First-principles data

wolframite InTaO4 [P2/c], +2% biaxial strain in the (010) plane
functional: PBEsol
remark: doubtful: two programs disagree under PBEsol
extinction coefficient κ (λ = 193 nm): 1.534

La2InO2 [I4/mmm]
functional: HSEsol+SOC
average DOS within approximately ±0.2 eV of the Fermi level: 0.560 states/eV per atom

tetragonal Ru3CoNi2Pt2 [I4mm]
functional: r2SCAN
D_calc: 13.89 g/cm³
mean nearest-neighbour (NN) spacing: 2.577 Å
unit cell dimension a: 3.763 Å
unit-cell parameter c: 14.69 Å
average Co-site bond length (12 nearest neighbors): 2.595 Å

Cs2PtI6 [Fm-3m], +0.75% biaxial strain in the (111) plane
functional: optB88-vdW
remark: doubtful: the gap is so narrow that the bands may be crossed or inverted
computed direct gap Eg,dir: 0.134 eV
experimental value: unstrained Cs2PtI6 (Fm-3m): band gap 1.3 eV (powder, experimental gap)

rhombohedral VHf3Te8 [R-3m]
functional: MN15-L
remark: doubtful
average DOS within approximately ±0.4 eV of the Fermi level: 0.392 states/eV per atom
largest atomic spin magnetic moment: 2.135 Bohr magnetons

Ag6SeO6 [R-3]
functional: PBEsol
V/N: 13.4 A^3/atom

tetragonal Ni3PdFeRe3 [P4mm]
functional: r2SCAN
remark: doubtful: it includes the strain energy of another functional's geometry
formation energy per atom: 0.08 eV atom⁻¹

orthorhombic Ni2PdPt2Co3 [Pmmm], -1.2% strain applied along the [001] axis
functional: LDA
average DOS within approximately ±0.2 eV of the Fermi level: 1.251 states/eV per atom
near-EF spin polarization: -69.03 %
largest atomic spin magnetic moment: 1.898 Bohr magnetons